DFT results

- SnHfO₄ in Cmmm, no. 65: PET-MAD-S 1.6 (machine-learned potential) average volume per atom 12.3 Å^3/atom
- TaTe₂ in R3̄m, no. 166, -1.5% uniaxial strain parallel to [112̄0]: PBE+D3(BJ) average volume per atom 25.6 Å^3/atom [experiment: unstrained TaTe2 (C2/m): volume = 26.32 Å³/atom (diffraction)]
- LaFe2P2 in I4/mmm, -0.8% biaxial strain in the (001) plane: MACE-MPA-0 (machine-learned potential) average volume per atom 15.6 Å^3/atom
- Ge2SSe in Pmn21: LDA (remark: doubtful: it relaxed to a cell whose proportions differ from the given one's by over 8%) lowest ω_opt(Γ) (< 0 if imaginary) 41.97 1/cm
- wurtzite AlN in P6₃mc, no. 186, biaxially strained by +1% in the (101̄0) plane: PBE calculated electronic band gap 3.97 eV [experiment: unstrained AlN (wurtzite, P63mc): band gap = 6.28 eV (300 K)]
- Ta3AlC2 in P63/mmc: LDA a 3.064 Å, c-axis length 19.01 Å, theoretical density 12.76 g/cm³, mean nearest-neighbor separation 2.280 Å, minimum first-shell distance around Ta 2.165 Å, distance from tantalum to the furthest atom in its first coordination sphere 2.197 Å [experiment: a = 3.09, c = 19.135 Å (293 K, diffraction), density = 12.2 g/cm³ (theoretical density from lattice parameters)]
- ordered BaZr₀.₅Hf₀.₅O₃ in P4/mmm, no. 123: vdW-DF-C09 electron effective mass 0.48 m0
- B₂AsSb in P3m1, no. 156: PET-MAD-S 1.6 (machine-learned potential) average volume per atom 15.9 Å^3/atom
- SrFeO₂ in P4/mmm, no. 123, antiferromagnetic order between adjacent (100) planes: LDA theoretical density 5.907 g/cm³, mean nearest-neighbor separation 2.042 Å
- Ca₂TiGeN₄ in I4̄, no. 82, -3% uniaxial strain parallel to [100]: PBEsol calculated minimum direct band gap 2.905 eV
- Fe₂NiPtB₄ in Pm, no. 6, biaxially strained by -3% in the (001) plane, cell otherwise fixed: PBEsol magnetic moment 0.05 μB per atom
- HfWO₄ in Pc, no. 7, biaxially strained by -0.8% in the (010) plane: PBE mean density of states in a window of roughly ±0.4 eV centred on EF 0.355 states/eV per atom, elastic strain energy 1.688 meV atom⁻¹, ⟨σ∥⟩ (tension positive) -2.837 GPa